compound & symmetry & case & theory & remark & result & experimental value \\
\hline
AlW$_{2}$B$_{2}$ & P4/mbm & - & DFT-r2SCAN & - & shear modulus 174 GPa; Young's modulus (Y) 439 GPa & - \\
orthorhombic ScLaO$_{3}$ & Pnma & - & r²SCAN+rVV10 & - & net spin moment 0.00 μB/atom & - \\
WMg$_{3}$N$_{4}$ & I$\bar{4}$2m & - & r²SCAN+rVV10 & - & net spin moment 0.00 μB/atom & - \\
Os$_{2}$HfSc & Fm$\bar{3}$m & - & DFT-PBEsol & - & shear modulus 103 GPa; Young's modulus (Y) 266 GPa & - \\
Na$_{3}$O$_{2}$H & Pnma & - & DFT-r2SCAN & - & net spin moment 0.00 μB/atom & - \\
Cu16ZnGa15Se16S15I & P1 & - & r²SCAN, from the elastic constants & - & compressional wave speed in the polycrystal 4.85 km/s; polycrystalline shear wave velocity v$_{s}$ 2.58 km/s; elastic Debye temperature 311 K & - \\
Zr$_{7}$C$_{6}$ & R$\bar{3}$ & - & DFT-r2SCAN & - & crystallographic density D$_{x}$ 6.41 g/cc; signed distance to the hull of all other phases (positive above) -10 meV/atom; cohesion energy 7.57 eV atom⁻¹; total DOS at the Fermi energy 0.17 per eV per atom & - \\
ThGeS4 & I41/a & (101) surface & the study of adsorption in HSE06+D4 (starting from r²SCAN+rVV10's structures) & - & HSE06-D4 adsorption energy of CO -0.71 eV & - \\
Gd8MnGa7O24 & P21/c & - & DFT-r2SCAN & - & crystallographic density D$_{x}$ 8.05 g/cc; signed distance to the hull of all other phases (positive above) 28 meV/atom; cohesion energy 6.02 eV atom⁻¹ & - \\
B$_{7}$AsO$_{12}$ & P2$_{1}$/c & - & DFT-r2SCAN & - & volume 13.2 A^3/atom & - \\
orthorhombic LaInO3 & Pnma & - & G0W0 with spin-orbit coupling & - & theoretical E$_{gap}$ 4.70 eV & - \\
Sr2La2Bi3 & I213 & - & r²SCAN+rVV10 & - & mean E$_{vac}$ for a set of vacancies 1.26 eV & - \\
Li$_{12}$SiH$_{16}$ & I$\bar{4}$3m & - & DFT-r2SCAN & - & formation energy -0.30 eV atom⁻¹ & - \\
Ca$_{2}$Cs$_{3}$F$_{7}$ & P4/mmm & - & r²SCAN+rVV10 & - & net spin moment 0.00 μB/atom & - \\
Sn$_{2}$Zn$_{2}$Ir$_{12}$Sc$_{4}$Cs & Cmmm & - & DFT-r2SCAN & - & formation energy -0.48 eV atom⁻¹ & - \\
TaAg$_{3}$Te$_{3}$Se & R3m & - & an optimally tuned hybrid (PBE-based, with a spin-orbit correction) & - & theoretical E$_{g}$^dir − E$_{g}$ (optimally tuned hybrid) 0.55 eV & - \\
Sn$_{2}$CuS$_{4}$ & P4$_{3}$32 & - & r²SCAN+rVV10 & - & volume 21.1 A^3/atom & - \\
SnMoB & Cmcm & - & DFT-r2SCAN & - & volume 15.3 A^3/atom & - \\
ZnCu$_{2}$Ti & Fm$\bar{3}$m & - & DFT-r2SCAN & - & formation energy -0.19 eV atom⁻¹ & - \\
CuAl3PN5 & P21 & (10-3) surface & r²SCAN+rVV10 & - & γ$_{surf}$ 2.19 J/m2 & - \\
NiCd4 & Im-3m & - & DFT-r2SCAN & - & shear modulus 35 GPa; Young's modulus (Y) 90 GPa & - \\
chalcopyrite InCuSe$_{2}$ & - & - & r²SCAN+rVV10 & - & net spin moment 0.00 μB/atom & - \\
SrSi4O9 & P321 & - & derived from a search for surface states (r²SCAN) & may differ on a face or cut of like energy; a learned potential puts a cut that couldn't be used 0.22 J/m² lower & semi-local surface gap normalised to the bulk value, E$_{g}$,surf/E$_{g}$,bulk 85 % & - \\
Sn$_{8}$Ru$_{16}$Ta$_{6}$Ti$_{2}$Sr$_{4}$K & I4mm & - & r²SCAN+rVV10 & - & volume 20.2 A^3/atom & - \\
AlAs$_{2}$O$_{6}$ & P6$_{3}$ & - & DFT-r2SCAN & - & bulk elastic modulus 57 GPa & - \\
TiVO3 & R-3 & - & DFT-r2SCAN & - & bulk elastic modulus 205 GPa & - \\
KAlGe2P4 & I-4m2 & - & DFT-r2SCAN & - & formation energy -0.27 eV atom⁻¹ & - \\
Hf$_{4}$P$_{2}$N$_{3}$ & R$\bar{3}$m & - & DFT-r2SCAN & - & crystallographic density D$_{x}$ 10.97 g/cc; signed distance to the hull of all other phases (positive above) 259 meV/atom; cohesion energy 6.57 eV atom⁻¹; total DOS at the Fermi energy 0.51 per eV per atom & - \\
Bi$_{2}$NiFeMn$_{3}$ & Ima2 & - & DFT-r2SCAN & - & theoretical E$_{gap}$ 0.00 eV & - \\
Mg$_{15}$CaGe$_{16}$AsN$_{31}$ & P1 & - & DFT-r2SCAN & - & net spin moment 0.00 μB/atom & - \\
KInSe2 & I4/mcm & - & r²SCAN+rVV10 & - & volume 27.9 A^3/atom & KInSe2 (C2/c): volume = 31.17 Å³/atom (diffraction) \\
K2CaSnSe4 & I-42m & - & DFT-HSE06 & - & theoretical E$_{g}$^dir 2.95 eV & - \\